Calculated properties

Experimentally, GeS (Pnma) has a volume of 20.54 Å³/atom (diffraction). DFT (LDA) predicts that orthorhombic germanium(II) sulfide has a cell volume per atom of 19.1 A^3/atom. r²SCAN+D4 gives ordered CdSe₀.₅S₀.₅ (space group P4/mmm) a cell volume per atom of 21.5 A^3/atom. Experiment gives TiO2 (Pbca) a volume of 10.72 Å³/atom (diffraction). DFT (PBEsol) gives brookite titanium(IV) oxide a cell volume per atom of 10.7 A^3/atom. DFT (PBE) predicts that ordered Sc₀.₆In₀.₄N (space group C2/m) has a cell volume per atom of 12.1 A^3/atom. optB88-vdW predicts that ZrSnS₄ (space group P2/m) has a cell volume per atom of 23.2 A^3/atom. DFT (PBE) gives YScInN3 (space group Imm2) a cell volume per atom of 13.1 A^3/atom. DFT (PBE) predicts that CoNi2Si6 (space group P-3m1) has a cell volume per atom of 13.1 A^3/atom. As measured, La2O3 (Ia-3) has a volume of 18.62 Å³/atom (diffraction). DFT (r2SCAN) gives hexagonal La2O3 (space group P-3m1) a cell volume per atom of 16.4 A^3/atom.